First-principles data

crystal, symmetry, expt., method, result
AlSb (aluminum antimonide), -, "Poisson's ratio 0.268 (isotropic average of measured elastic constants), Knoop hardness 4 GPa, longitudinal speed of sound 4.85 km/s (298 K), transverse speed of sound 2.84 km/s, Debye temperature 292 K (referred to 0 K)", LDA, Voigt-Reuss-Hill Poisson ratio ν_VRH 0.270; calculated Vickers hardness (empirical relation) 4.609 GPa; longitudinal sound speed in the polycrystalline material 4.754 km s⁻¹; transverse wave speed c_T in a polycrystalline solid 2.669 km s⁻¹; Debye temperature derived from elastic moduli 288.4 K
Bi1 Sn1, Fm-3m, -, LDA, Voigt-Reuss-Hill Poisson ratio ν_VRH 0.317; longitudinal sound speed in the polycrystalline material 3.155 km s⁻¹; transverse wave speed c_T in a polycrystalline solid 1.634 km s⁻¹; Debye temperature derived from elastic moduli 174.8 K
Ag3 Zn1, Pm-3m, -, PBEsol, Voigt-Reuss-Hill Poisson ratio ν_VRH 0.367; longitudinal sound speed in the polycrystalline material 3.998 km s⁻¹; transverse wave speed c_T in a polycrystalline solid 1.831 km s⁻¹; Debye temperature derived from elastic moduli 243.9 K
inverse perovskite Sc3InN, -, -, PBEsol, Voigt-Reuss-Hill Poisson ratio ν_VRH 0.193; longitudinal sound speed in the polycrystalline material 6.788 km s⁻¹; transverse wave speed c_T in a polycrystalline solid 4.188 km s⁻¹; Debye temperature derived from elastic moduli 532.2 K
MoO2 (molybdenum dioxide), Fd-3m, -, PBEsol, Voigt-Reuss-Hill Poisson ratio ν_VRH 0.365; longitudinal sound speed in the polycrystalline material 4.881 km s⁻¹; transverse wave speed c_T in a polycrystalline solid 2.253 km s⁻¹; Debye temperature derived from elastic moduli 337.8 K
L12 ScPt3, Pm-3m, -, LDA, Voigt-Reuss-Hill Poisson ratio ν_VRH 0.300; longitudinal sound speed in the polycrystalline material 4.794 km s⁻¹; transverse wave speed c_T in a polycrystalline solid 2.561 km s⁻¹; Debye temperature derived from elastic moduli 344.8 K
zinc-blende GaAs, F-43m, "Poisson's ratio 0.24, Knoop hardness 7.5 GPa, longitudinal speed of sound 5.24 km/s, transverse speed of sound 3.35 km/s (300 K), Debye temperature 344 K (zincblende, 300 K)", r²SCAN, Voigt-Reuss-Hill Poisson ratio ν_VRH 0.239; calculated Vickers hardness (empirical relation) 6.886 GPa; longitudinal sound speed in the polycrystalline material 5.022 km s⁻¹; transverse wave speed c_T in a polycrystalline solid 2.940 km s⁻¹; Debye temperature derived from elastic moduli 342.4 K
galena (lead sulfide), Fm-3m, "Poisson's ratio 0.28 (300 K, ultrasonic pulse-echo), longitudinal speed of sound 4080 m/s (cubic, 298 K), transverse speed of sound 1910 m/s, or 1.91 km/s (NaCl type), Debye temperature 227 K (cubic, single crystal)", PBEsol, Voigt-Reuss-Hill Poisson ratio ν_VRH 0.267; longitudinal sound speed in the polycrystalline material 3.671 km s⁻¹; transverse wave speed c_T in a polycrystalline solid 2.070 km s⁻¹; Debye temperature derived from elastic moduli 232.5 K